{"formula": "monoclinic ordered GeSe0.5Te0.5", "sg": "Cm", "xc": "HSE06", "me* [m_0]": 0.27}
{"formula": "tetragonal MgSc2Co", "sg": "P4/mmm", "xc": "WC", "magnetization M [μ_B/atom]": 0.12}
{"formula": "tetragonal MgScHf", "sg": "I4mm", "xc": "r2SCAN", "volumetric mass density [g/cc]": 5.997, "mean NN distance [Å]": 3.117, "unit cell dimension a [Å]": 3.210, "c [Å]": 13.32, "mean distance between the hafnium site and the 12 closest atoms [Å]": 3.159}
{"formula": "triclinic PbSnSe2", "sg": "P-1", "xc": "r2SCAN+rVV10", "hole effective mass (harmonic mean over directions) [m_0]": 0.219}
{"formula": "Pd2CuIn2", "sg": "I4/mmm", "xc": "PBEsol", "volumetric mass density [g/cc]": 10.19, "mean NN distance [Å]": 2.714, "unit cell dimension a [Å]": 3.394, "c [Å]": 14.32, "mean distance between the palladium site and the 12 closest atoms [Å]": 2.901}
{"formula": "Si4Se5O", "sg": "C2/m", "xc": "HSE06", "theoretical band gap [eV]": 0.00}
{"formula": "orthorhombic Sr2GeO4", "sg": "Ama2", "xc": "SCAN", "theoretical band gap [eV]": 3.83}
{"formula": "tetragonal Ca3Fe2O5Br2", "sg": "I4/mmm", "case": "-4.5% biaxial strain in the (001) plane, other dimensions held", "xc": "rev-vdW-DF2", "magnetization M [μ_B/atom]": 0.40}
{"formula": "Heusler FeCo2In", "sg": "Fm-3m", "xc": "BEEF-vdW", "bulk modulus K [GPa]": 150}
{"formula": "triclinic Se2S", "sg": "P1", "xc": "r2SCAN+D3(BJ)", "me* [m_0]": 0.40}
{"formula": "rhombohedral Fe3Sn2", "sg": "R-3m", "xc": "PBEsol+DMFT", "largest long-lived d-shell local moment in the paramagnetic state [Bohr magnetons]": 1.490, "largest instantaneous d-electron local moment [Bohr magnetons]": 2.170, "quasiparticle mass enhancement": 3.641}
{"formula": "TaV3Co4Ge4", "sg": "Cm", "xc": "HSE06", "theoretical band gap [eV]": 0.00}
{"formula": "monoclinic Cu5Si", "sg": "C2/m", "xc": "PBEsol", "cell volume per atom [Å³ per atom]": 11.4}
{"formula": "PtSeTe", "case": "two-dimensional crystal", "xc": "r2SCAN", "theoretical band gap [eV]": 0.66}
{"formula": "MoSe3", "sg": "Imma", "xc": "PBEsol", "density of states N(E) averaged over approximately EF ± 0.2 eV [states/eV per atom]": 0.655}
{"formula": "rhombohedral Gd2Rh3Al", "sg": "R-3m", "xc": "PBEsol", "density of states N(E) averaged over approximately EF ± 0.2 eV [states/eV per atom]": 0.458, "near-EF spin polarization [%]": -0.89, "Hill-averaged shear modulus GH [GPa]": 50.88, "E_VRH [GPa]": 136.1, "C11 [GPa]": 235.4, "C12 [GPa]": 70.46}
{"formula": "trigonal K2TiN2", "sg": "P-3m1", "case": "+2.4% biaxial strain in the (0001) plane, other dimensions held", "xc": "HSE06", "theoretical band gap [eV]": 0.00}
{"formula": "tetragonal Fe9Co2Pt", "sg": "P4/mmm", "xc": "PBEsol", "magnetization M [μ_B/atom]": 2.26}
{"formula": "hexagonal Cd3PtGa3Ge2", "sg": "P-62m", "xc": "PET-MAD-S 1.6 (machine-learned potential)", "softest optical mode frequency at q = 0 (negative if unstable) [cm-1]": 49.67}
{"formula": "tetragonal PtCo8", "sg": "I4/mmm", "xc": "EAM (force field)", "cell volume per atom [Å³ per atom]": 11.4}
{"formula": "C3H12AlN", "sg": "R3m", "xc": "rVV10", "remark": "doubtful", "hole effective mass (harmonic mean over directions) [m_0]": 3.189}
{"formula": "MgIn2GaSn2", "sg": "Ibam", "xc": "PBEsol", "formation enthalpy [eV per atom]": -0.03}
{"formula": "monoclinic Y4CoIrPd", "sg": "P2/m", "xc": "GAM", "cell volume per atom [Å³ per atom]": 23.2}
{"formula": "monoclinic C3H6O", "sg": "P21/c", "case": "at 6 GPa", "xc": "HSE06+D3(BJ)", "remark": "doubtful", "me* [m_0]": 2.31}
{"formula": "tetragonal Ba2Pt3CuSn4", "sg": "P-4m2", "case": "at 1 GPa", "xc": "HSEsol", "density of states N(E) averaged over approximately EF ± 0.2 eV [states/eV per atom]": 0.409}
{"formula": "parawollastonite-type CdSiO3", "case": "-2% uniaxial strain along [010]", "xc": "PET-OMat-S+D3(BJ) (machine-learned potential)", "cell volume per atom [Å³ per atom]": 12.9, "experiment": "unstrained CdSiO3 (P21/c): volume 12.62 Å³/atom (293 K, diffraction)"}
{"formula": "monoclinic InAl7As7P", "sg": "Cm", "case": "at 4 GPa", "xc": "r2SCAN", "distance from aluminum to the furthest atom in its first coordination sphere [Å]": 2.441, "volumetric change [%]": -4.673}
{"formula": "trigonal Sr2SH2", "sg": "P-3m1", "case": "+6.75% shear strain between [1-100] and [0001]", "xc": "PET-MAD-S 1.6 (machine-learned potential)", "elastic strain energy [meV/atom]": 10.93, "shearing stress [GPa]": 2.477}
{"formula": "rhombohedral ordered In0.4Al0.6P", "sg": "R3m", "case": "+2% biaxial strain in the (0001) plane, other dimensions held", "xc": "TPSS", "me* [m_0]": 0.36}
{"formula": "orthorhombic CsSr2BiO5", "sg": "Immm", "xc": "PBEsol", "me* [m_0]": 0.53}
{"formula": "FeNi3S4", "sg": "P-43m", "xc": "TASK", "remark": "doubtful", "density of states N(E) averaged over approximately EF ± 0.2 eV [states/eV per atom]": 0.494, "near-EF spin polarization [%]": 54.19, "highest spin moment of any atom [Bohr magnetons]": 2.444}
{"formula": "orthorhombic LaPtNi3Pd", "sg": "Imma", "xc": "HISS", "theoretical band gap [eV]": 0.00}